Q: What does HSE06+D3(BJ) give for stibine [Ama2]?
A: The cell volume per atom is 16.4 Å³/atom.

Q: What does HSE06 give for Ag2AlInO4 [P2/m]?
A: The cell volume per atom is 12.8 Å³/atom.

Task: estimate the PBEsol result for PdNi2B [Cmcm] (+1% biaxial strain in the (001) plane).
Answer: cell volume per atom 10.2 Å³/atom

Task: estimate the r²SCAN+D3(BJ) result for C2H6Zn [P21/c].
Answer: cell volume per atom 9.3 Å³/atom

Task: estimate the PET-OMat-S (machine-learned potential) result for In5PSb4 [I-4] (at 3 GPa).
Answer: cell volume per atom 32.1 Å³/atom

When Ta3B4 (Immm) is measured, the volume is 10.30 Å³/atom (diffraction).
Task: estimate the PET-OMat-S (machine-learned potential) result for Ta3B4 [Immm].
Answer: cell volume per atom 10.4 Å³/atom

Experimentally, unstrained Ti9O17 (P-1) has a volume of 10.45 Å³/atom (diffraction).
Task: estimate the r²SCAN+D3(BJ)-ATM result for Magnéli phase Ti9O17 (+1% biaxial strain in the (010) plane).
Answer: cell volume per atom 10.6 Å³/atom

Q: What does AM05 give for Ni2CuIn4 [R-3m]?
A: The cell volume per atom is 18.6 Å³/atom.

Experiment gives Nb5Si3 (I4/mcm) a volume of 15.91 Å³/atom (diffraction).
Task: estimate the PET-OMAD-S (machine-learned potential) result for Nb5Si3 [I4/mcm].
Answer: cell volume per atom 15.8 Å³/atom

Task: estimate the MACE-MPA-0 (machine-learned potential) result for Sr2UCu2S5 [C2/m] (+2% uniaxial strain along [001]).
Answer: cell volume per atom 22.1 Å³/atom

Task: estimate the PBEsol result for Fe2MnPdNi4 [P4/mmm].
Answer: cell volume per atom 11.4 Å³/atom

Experiment gives unstrained SrSiO3 (C2/c) a volume of 14.92 Å³/atom (293 K, diffraction).
Task: estimate the PBEsol result for cubic perovskite strontium metasilicate (-0.5% biaxial strain in the (001) plane).
Answer: cell volume per atom 9.7 Å³/atom

Experiment gives MnB2 (P6/mmm) a volume of 7.93 Å³/atom (diffraction).
Q: What does LDA give for AlB2-type manganese diboride [P6/mmm] (remark: not the ground state)?
A: The cell volume per atom is 7.2 Å³/atom.

Task: estimate the PBEsol result for Sr3MnFeO7 [Cmcm] (remark: not the ground state).
Answer: cell volume per atom 12.0 Å³/atom

Task: estimate the r2SCAN result for Pt2Co3Rh [Pmm2].
Answer: cell volume per atom 13.2 Å³/atom

Q: What does HISS give for CaYSeS [P4mm]?
A: The cell volume per atom is 23.1 Å³/atom.

Task: estimate the PBEsol result for Co2Cu4AgMg [Pmm2].
Answer: cell volume per atom 12.5 Å³/atom

Q: What does PET-OMat-S (machine-learned potential) give for Hf3NbZn8 [P3m1]?
A: The cell volume per atom is 16.2 Å³/atom.

Q: What does PBEsol give for L21 NbCo2Al (-0.5% uniaxial strain along [001])?
A: The cell volume per atom is 12.8 Å³/atom.

Task: estimate the PET-OMAD-S (machine-learned potential) result for Pd5Ag4 [C2/m].
Answer: cell volume per atom 15.4 Å³/atom

Q: What does r2SCAN give for Li2BaCrO4 [I-42m]?
A: The cell volume per atom is 13.0 Å³/atom.

Task: estimate the r²SCAN+D3(BJ) result for C4H12Br4FeAs [F-43m].
Answer: cell volume per atom 15.2 Å³/atom

Task: estimate the r2SCAN result for Cd3MgS2Te2 [Pmm2].
Answer: cell volume per atom 29.4 Å³/atom

Measurements on unstrained KMnF3 (Pm-3m) find a volume of 14.65 Å³/atom (293 K, diffraction).
Task: estimate the PBEsol result for potassium manganese fluoride [I4/mcm] (+3% uniaxial strain along [001]) (remark: not the ground state).
Answer: cell volume per atom 14.6 Å³/atom